Computed values

At the r²SCAN level, LiBePO4 in I-4 shows a cell volume per atom of 9.8 Å^3/atom.

Experimentally, CrPO4 (Imma) has a volume of 11.74 Å³/atom (diffraction). According to r²SCAN+U, chromium phosphate in Cmmm has a cell volume per atom of 8.6 Å^3/atom.

According to r²SCAN, InNbF₆ in R3̄ has a cell volume per atom of 18.9 Å^3/atom.

At the GGA-PBE level, V₃Re in Pm3̄n shows a cell volume per atom of 13.9 Å^3/atom.